{"compound": "LiMgIr", "space_group": "Pnma, #62", "method": "DFT (r2SCAN)", "net spin moment [Bohr magnetons per atom]": 0.00}
{"compound": "Gd5Ru2O12", "space_group": "C2/m, #12", "method": "DFT (r2SCAN)", "current spin polarization along the optimal direction [%]": 0.0, "max. AM spin splitting [eV]": 0.00, "average altermagnetic spin splitting [eV]": 0.000}
{"compound": "Rb2K4O3", "space_group": "C2/m, #12", "method": "DFT (r2SCAN)", "atomic volume [Å³/atom]": 22.9}
{"compound": "MnFeS2", "space_group": "P-4m2", "method": "DFT (r2SCAN)", "enthalpy of formation [eV/atom]": -0.80}
{"compound": "Cd2B2O5", "space_group": "P-1, #2", "method": "r2SCAN+rVV10", "compression modulus [GPa]": 111}
{"compound": "CeIrSi3", "space_group": "I4mm, #107", "method": "DFT (r2SCAN)", "computed bandgap energy [eV]": 0.00, "measured": "band gap 0 eV (a metal, no gap)"}
{"compound": "C3S2Cl4", "space_group": "Cmcm, #63", "method": "r2SCAN+D4", "calculated density [g/cm3]": 1.98, "energy above the lowest-energy combination of other phases [meV/atom]": 140}
{"compound": "LuMgCu", "space_group": "P-62m, #189", "system": "spin-unpolarized", "method": "DFT (r2SCAN)", "enthalpy of formation [eV/atom]": -0.19}
{"compound": "Eu2Rh3Ir", "space_group": "P63/mmc", "method": "DFT (r2SCAN)", "G-modulus [GPa]": 57, "E-modulus [GPa]": 150}
{"compound": "AgAlTe2", "space_group": "P4_12_12, #92", "method": "DFT (r2SCAN)", "atomic volume [Å³/atom]": 32.2, "measured": "AgAlTe2 (I-42d): volume 29.31 Å³/atom (diffraction)"}
{"compound": "Ac4Pd5Bi", "space_group": "R-3m, #166", "method": "DFT-PBE", "atomic volume [Å³/atom]": 26.6}
{"compound": "Co3Sc2F15", "space_group": "C2/m, #12", "method": "DFT-PBEsol", "largest site-resolved magnetic moment [μB]": 2.88, "spontaneous magnetization [T]": 0.08, "unsigned degree of spin polarisation at EF [%]": 7, "ferromagnetic stabilization energy relative to the lowest competing magnetic order [meV per magnetic atom]": -82}
{"compound": "Cr2O3F", "space_group": "Amm2, #38", "method": "hybrid DFT (HSE06)", "computed bandgap energy [eV]": 0.77}
{"compound": "ordered K0.4Na1.6O", "space_group": "I4/mmm, #139", "method": "DFT-PBE", "enthalpy of formation [eV/atom]": -1.15}
{"compound": "Bi2MnO4", "space_group": "P21", "method": "r2SCAN+rVV10", "calculated density [g/cm3]": 7.60, "E_coh [eV/atom]": 4.27}
{"compound": "Co(OH)2", "space_group": "P2_12_12_1, #19", "method": "a study of an altermagnet's splitting in HSE06 (with r2SCAN's k-mesh correction)", "average altermagnetic splitting ⟨ΔE⟩ from HSE06 [eV]": 0.010}
{"compound": "Li2Ag2O3", "space_group": "P-1, #2", "method": "DFT (r2SCAN)", "atomic volume [Å³/atom]": 12.5}
{"compound": "BAsO3", "space_group": "R3c, #161", "method": "hybrid DFT (HSE06)", "computed smallest direct gap [eV]": 5.39}
{"compound": "Li", "space_group": "P6_3/mmc, #194", "method": "DFT (r2SCAN)", "net spin moment [Bohr magnetons per atom]": 0.00}
{"compound": "CaMgRh3Si", "space_group": "R-3m, #166", "method": "DFT (r2SCAN)", "enthalpy of formation [eV/atom]": -0.66}
{"compound": "MnAlC2", "space_group": "P6_3/mmc, #194", "method": "DFT (r2SCAN)", "enthalpy of formation [eV/atom]": 0.30}
{"compound": "Ti2CuAlB5", "space_group": "Cmcm, #63", "method": "DFT (r2SCAN)", "compression modulus [GPa]": 223}
{"compound": "CsUTeSe", "space_group": "R-3m, #166", "method": "DFT-PBE", "largest site-resolved magnetic moment [μB]": 2.59, "spontaneous magnetization [T]": 0.24, "unsigned degree of spin polarisation at EF [%]": 100, "ferromagnetic stabilization energy relative to the lowest competing magnetic order [meV per magnetic atom]": 0.0}
{"compound": "Cs3LiSn4", "space_group": "P-4m2", "system": "start: r²SCAN", "method": "GW (G₀W₀@r2SCAN)", "computed bandgap energy [eV]": 1.02}
{"compound": "LiAl(OH)4", "space_group": "Pm, #6", "method": "r2SCAN+rVV10", "calculated density [g/cm3]": 2.41, "energy above the lowest-energy combination of other phases [meV/atom]": 51, "E_coh [eV/atom]": 4.42}
{"compound": "RbSb2O5F", "space_group": "I41md", "method": "hybrid DFT (HSE06)", "computed bandgap energy [eV]": 3.34}
{"compound": "ScRu2B3", "space_group": "Cmcm, #63", "method": "DFT-PBE", "net spin moment [Bohr magnetons per atom]": 0.00}
{"compound": "La2FeAs4", "space_group": "P2_1, #4", "method": "DFT (r2SCAN)", "net spin moment [Bohr magnetons per atom]": 0.00}
{"compound": "AgF2", "space_group": "I4/mcm, #140", "method": "DFT (r2SCAN)", "electronic dielectric permittivity εel (r2SCAN meta-GGA)": 12.73}
{"compound": "KGaMo2O8", "space_group": "P-3, #147", "method": "DFT (r2SCAN)", "calculated density [g/cm3]": 3.71, "E_coh [eV/atom]": 5.31}
{"compound": "La2AuTl", "space_group": "P4/mmm, #123", "method": "DFT (r2SCAN)", "net spin moment [Bohr magnetons per atom]": 0.00}
{"compound": "BrCl", "space_group": "Cmcm, #63", "method": "r2SCAN+D4", "calculated density [g/cm3]": 3.27, "energy above the lowest-energy combination of other phases [meV/atom]": -10}